crystal; symmetry; case; experiment; functional; remark; top zone-centre optical mode [cm⁻¹]
rhombohedral perovskite LaAlO3; -; at 3 gigapascals; -; PBEsol; without LO-TO splitting; 773
rocksalt CaTe; -; -; -; PBEsol; without LO-TO splitting; 162
L10 PtZn; -; at 2.5 gigapascals; -; LDA; without LO-TO splitting; 217
CsCl-type ScCu; -; -; -; PET-OMat-S (machine-learned potential); without LO-TO splitting; 188
BeTe; F-43m; +3.6% biaxial strain in the (110) plane; BeTe (F-43m): highest zone-centre phonon = 461 cm⁻¹ (film, Raman scattering); PBEsol; without LO-TO splitting; 454
WC-type MoP; -; -; highest zone-centre phonon = 409 cm⁻¹ (single crystal, Raman at room temperature); PET-OMAD-S (machine-learned potential); without LO-TO splitting; 401
TiSi2C3; P3m1; (0001)-plane biaxial strain: -0.75%; -; PBEsol; without LO-TO splitting; 823
rutile GeO2; -; at 12 gigapascals; GeO2 (rutile-type, P42/mnm) at ambient pressure: highest zone-centre phonon = 873 cm⁻¹ (300 K, micro-Raman spectroscopy); PBEsol; without LO-TO splitting; 878
Cd2HgS2Se; I-4m2; -; -; PBEsol; without LO-TO splitting; 274
NaCl-type SrO; -; at 9 gigapascals; SrO (Fm-3m) at ambient pressure: highest zone-centre phonon = 224 cm⁻¹; PET-OMAD-S (machine-learned potential); without LO-TO splitting; 241
layered LiNbO2; -; -; -; PBEsol; without LO-TO splitting; 706
TiNi2B; Fm-3m; -; -; SevenNet-0 (machine-learned potential); without LO-TO splitting; 265
rocksalt YAs; Fm-3m; -; -; r2SCAN; without LO-TO splitting; 176
ScAuAl; P63mc; -; -; PET-OMat-S (machine-learned potential); without LO-TO splitting; 309
3R-AgInO2; -; at 10 gigapascals; AgInO2 (3-layer polytype, R-3m) at ambient pressure: highest zone-centre phonon = 614 cm⁻¹ (powder, Raman); PBEsol; without LO-TO splitting; 660
rock-salt SrTe; Fm-3m; -; -; PET-OMAD-S (machine-learned potential); without LO-TO splitting; 119